Simulation summary

WGeSi [Cm], +2.4% uniaxial strain along [100], other dimensions held; SevenNet-l3i5 (machine-learned potential); energy relative to the unstrained cell: 7.996 meV/atom; uniaxial stress, positive in tension: 6.992 GPa
Cs2PdC2 [P-3m1]; PBE; mean electronic relative permittivity: 5.332; long-wavelength refractive index (mean over directions): 2.309
β-nickel monoaluminide; PBEsol; density: 6.065 g/cm³; mean distance to the nearest neighbour: 2.479 Å; lattice constant a: 2.863 Å; mean distance from the Al site to its 12 nearest neighbours: 2.607 Å; vs observed: density = 5850 kg/m³, or 5.85 g/cm³, a = 2.887 Å (B2 (CsCl type), stoichiometric)
In5PAs4 [I-4]; PBE+D3(BJ); lowest optical phonon at the zone centre (negative if imaginary): 57.11 cm⁻¹
MgZnSe2 [R-3m], +2% uniaxial strain along [0001]; PBE (remark: doubtful: the gap is so narrow that the bands may be inverted); hole mass (harmonic mean over directions): 0.586 m_e
cubic sodium tantalate; r2SCAN; volume: 12.3 Å³/atom; vs observed: volume = 12.15 Å³/atom (diffraction)
In2GaAlO6 [R3], applied [1-100]–[0001] shear of +0.75%; PBE; energy relative to the unstrained cell: 0.151 meV/atom; shear stress: 0.508 GPa
HfZrN2 [C2/m]; LDA; density of states within about 0.2 eV of the Fermi level: 0.315 states/eV per atom
rock-salt mercury sulfide; LDA; energy of formation: -0.37 eV/atom; vs observed: HgS (P3121): formation enthalpy = -58.2 kJ/mol (298 K, red form)
CuGaBr4 [C2/m], -1% uniaxial strain along [010]; PBE+D3(BJ) (remark: doubtful); lattice constant a: 12.46 Å; mean transverse strain: 0.205 %
Bi3Te2Se [P-3m1]; PET-OMat-S+D3(BJ) (machine-learned potential); volume: 32.2 Å³/atom
zirconium disulfide, freestanding sheet, biaxial strain ε_∥ = -1.5%; GFN1-xTB (tight binding); energy relative to the unstrained cell: 5.449 meV/atom; mean in-plane stress, positive in tension: -1.582 N/m
MgLa2O4 [I4/mmm], -0.8% isotropic strain within the (001) plane; LAK; calculated band gap: 2.95 eV
Ti4AlGeC2 [P-6m2]; PET-OMat-S (machine-learned potential); shear modulus (Hill average): 109.3 GPa; Young's modulus (Hill average): 261.5 GPa; elastic constant C11: 288.7 GPa; elastic constant C12: 82.09 GPa; elastic constant C13: 62.98 GPa; elastic constant C33: 298.6 GPa
WVS2Te2, freestanding sheet, biaxial strain ε_∥ = -1.5%; PBEsol (remark: doubtful); work function: 4.62 eV
SnSiGe2 [P3m1], under uniaxial strain of +1.2% in the [11-20] direction; PET-MAD-S 1.6+D3(BJ) (machine-learned potential); volume: 25.0 Å³/atom